Task: estimate the HSE06 hybrid DFT result for Pb7S5SeTe (Cm).
Answer: theoretical largest gap near E_F 0.878 eV and theoretical energy separation between the highest filled and lowest empty states 0.878 eV

Task: estimate the DFT-LDA result for MoWVReTe8 (Cm, No. 8) (remark: doubtful: it includes the strain energy of another functional's geometry).
Answer: mixing energy relative to Mo2VReTe8 and W2VReTe8 in the Imm2 structure -0.621 meV per atom

Task: estimate the r2SCAN-L result for Ni on the Ir site in B2 IrAl (1 in every 16 substituted) (remark: doubtful).
Answer: substitution energy 0.77 eV

Task: estimate the HSE06 hybrid DFT result for TaTi9Rh6 (P4/mmm, No. 123) (intermediate pair) (remark: doubtful: it includes the strain energy of another functional's geometry).
Answer: E(pair) − E(isolated defects) 0.074 eV

Q: What does HSE06 hybrid DFT give for Sc substituting for Ti in TiAgZn6 (P4/mmm) (1 in 4)?
A: The substitution energy is -0.44 eV.

Q: What does DFT (PBEsol) give for Sc3Zn2Ga (P-3m1, No. 164)?
A: The elastic tensor component C33 is 189.6 GPa, the elastic tensor component C44 is 41.50 GPa, the Poisson's ratio (Voigt–Reuss–Hill average) is 0.262, the longitudinal sound velocity v_l (polycrystalline) is 5.391 km s⁻¹, the v_t (polycrystal) is 3.060 km s⁻¹ and the elastic-constant Debye temperature T_D is 386.4 K.

Task: estimate the N12-SX result for a (100)-oriented surface of In4AlAs2Sb3 (Imm2, No. 44) (thickness t = 8.9 Å).
Answer: theoretical energy gap 1.31 eV

Task: estimate the PET-OMAD-S (machine-learned potential) result for Hf substituting for Zr (site 2 of 2) in CaZr3N4 (P63/mmc) (1 in 18).
Answer: substitution energy -0.14 eV

Task: estimate the DFT (PBEsol) result for a (010)-oriented surface of Y3Sc2AlN6 (C2/m, No. 12) (thickness t = 14.7 Å).
Answer: surface energy 2.38 J/m^2

Q: What does DFT-LDA give for a (110)-oriented surface of WSi (P4/nmm, No. 129) (thickness t = 11.2 Å)?
A: The electronic DOS in a window of about ±0.2 eV centered on the Fermi energy is 0.465 states/eV per atom.

Task: estimate the r2SCAN+rVV10 result for Zn on the Cd site in a sheet of cadmium dibromide (CdBr2) (1 in every 12 substituted).
Answer: valence band maximum below the vacuum level 7.56 eV

Task: estimate the DFT (PBEsol) result for Ti2Ta2Pt4Al5Cu3 (Fmm2).
Answer: theoretical energy gap 0.00 eV

Q: What does r2SCAN meta-GGA give for a (10-10)-oriented surface of Zr3CoAl3Sn2 (P-62m, No. 189) (thickness t = 12.1 Å)?
A: The electronic DOS in a window of about ±0.2 eV centered on the Fermi energy is 0.437 states/eV per atom, the degree of spin polarisation around E_F is 15.34 % and the maximum atom-resolved spin moment is 0.702 Bohr magnetons.

Q: What does r2SCAN meta-GGA give for a (11-20)-oriented surface of Li2Ba2PSb (P-6m2, No. 187) (thickness t = 9.4 Å)?
A: The valence band maximum below the vacuum level is 2.97 eV.

Task: estimate the PET-OMat-S (machine-learned potential) result for the (110) surface of Ta8V (I4/mmm) (13.8 Å film).
Answer: surface energy 2.17 J/m^2

Q: What does r2SCAN meta-GGA give for Sn substituting for Mg in Mg6Si2N (Fm-3m) (1 in 48)?
A: The electronic DOS in a window of about ±0.4 eV centered on the Fermi energy is 0.302 states/eV per atom.

Q: What does PBEsol+DMFT give for a (111)-oriented surface of Rb2RuI6 (Fm-3m, No. 225) (thickness t = 19.1 Å)?
A: The maximum PM-phase persistent d-shell moment is 1.834 Bohr magnetons and the instantaneous d-shell moment (maximum over sites) is 2.195 Bohr magnetons.

Q: What does HSE06 hybrid DFT give for Ag3InTiSe4 (P-43m)?
A: The theoretical largest gap near E_F is 2.169 eV and the theoretical energy separation between the highest filled and lowest empty states is 2.169 eV.

Q: What does PBEsol+SOC give for MnNi2Al3 (P4/mmm, No. 123)?
A: The net spin moment is 0.33 μ_B/atom.

Q: What does DFT (PBEsol) give for Ca6HfS8 (Fm-3m, No. 225)?
A: The V/N is 23.3 Å³/atom.

Task: estimate the CHGNet 0.3.0 (machine-learned potential) result for UCu2Ge2 (I4/mmm).
Answer: V/N 16.9 Å³/atom

Task: estimate the DFT-LDA result for a neutral Sn-site vacancy in AgCu2SnSe4 (I-42m, No. 121) (supercell size: 32 atoms, reference: pure elements) (remark: doubtful: it includes the strain energy of another functional's geometry).
Answer: ΔE_f 3.52 eV

Task: estimate the MACE-MPA-0 (machine-learned potential) result for NbCoPtAl (F222, No. 22).
Answer: Hill-averaged shear modulus G_H 61.78 GPa, Hill-averaged Young's modulus 167.5 GPa, elastic tensor component C11 249.8 GPa, elastic tensor component C12 176.0 GPa, elastic tensor component C13 163.9 GPa and elastic tensor component C33 239.7 GPa

Q: What does r2SCAN meta-GGA give for a (001)-oriented surface of K2IrO4 (C2/m, No. 12) (thickness t = 17.4 Å)?
A: The surface energy is 0.43 J/m^2.

Q: What does HSE06 hybrid DFT give for A15 Nb3Al (Pm-3n)?
A: The theoretical energy gap is 0.00 eV.
Experiment gives Nb3Al (Pm-3n) a band gap of 0 eV (a metal, no gap).

Task: estimate the HISS result for the (100) surface of Sr2Ag2NiO2Se2 (I4/mmm) (7.9 Å film) (remark: doubtful).
Answer: theoretical energy gap 1.02 eV

Task: estimate the HSE06 hybrid DFT result for a (11-20)-oriented surface of FeCo6Pd (P3m1, No. 156) (thickness t = 5.0 Å) (remark: doubtful: the run may have ended in a false, metastable or unconverged electronic or spin state).
Answer: electronic DOS in a window of about ±0.2 eV centered on the Fermi energy 0.221 states/eV per atom and degree of spin polarisation around E_F 17.73 %

Task: estimate the DFT (PBEsol) result for the (11-20) surface of Al5P2Sb3 (R3m) (6.2 Å film).
Answer: valence band maximum below the vacuum level 5.10 eV

Q: What does DFT (PBEsol) give for P on the O site (next to 1 Cd and 3 Zn) in CdZn4O5 (I-4, No. 82) (1 in every 15 substituted)?
A: The substitution energy is 4.33 eV.

Q: What does r2SCAN meta-GGA give for Pd3In4 (C2/m)?
A: The V/N is 21.1 Å³/atom.

Task: estimate the DFT (PBEsol) result for In2PSb (P21/m, No. 11).
Answer: V/N 23.3 Å³/atom

Q: What does DFT (PBEsol) give for Ag on the Pt site (site 2 of 3) in Ca2Pt4ZnSi3 (P-4m2, No. 115) (1 in every 16 substituted)?
A: The electronic DOS in a window of about ±0.4 eV centered on the Fermi energy is 0.492 states/eV per atom.